DFT results

HSE06 hybrid DFT gives monoclinic NiBe$_{16}$Si$_{16}$As$_{32}$ in P2 a calculated band gap of 1.19 eV.
r2SCANh predicts that monoclinic Y$_7$MnSc$_4$N$_{12}$ in Cm has a calculated band gap of 1.23 eV.
HSE06 hybrid DFT predicts that PbFCl-type LaSF has a calculated band gap of 2.41 eV. Experiment gives it an optical gap of 2.8 eV (at an unstated temperature).
r2SCAN+rVV10 gives orthorhombic BaCaY$_2$F$_{10}$ in Cmc2$_1$ a calculated band gap of 7.42 eV.
G0W0 with spin-orbit coupling gives monoclinic Cd$_2$O(O$_2$) in P2$_1$/c a calculated band gap of 1.97 eV.
an optimally tuned hybrid with spin-orbit coupling gives orthorhombic LaBiAl$_2$O$_6$ in Cmc2$_1$ a calculated band gap of 4.45 eV.
HSE06 hybrid DFT predicts that tetragonal BiCuOTe in P4/nmm has a calculated band gap of 0.53 eV. As measured, it has a band gap of 0.4 eV (optical measurement).
HSE06 hybrid DFT predicts that Zn4BeO5 in Cmc21 has a calculated band gap of 3.26 eV.
r2SCAN meta-GGA gives orthorhombic Sc$_5$Sb$_4$Se in Immm a calculated band gap of 0.00 eV.
HSE06 hybrid DFT predicts that KLi5Nb6O12 in P63/mmc has a calculated band gap of 2.37 eV.
r2SCAN+rVV10 gives tetragonal SnF$_4$ in I4/mmm a calculated band gap of 4.16 eV.
DD-RSH-CAM with spin-orbit coupling predicts that SiAsH in P3m1 has a calculated band gap of 3.10 eV.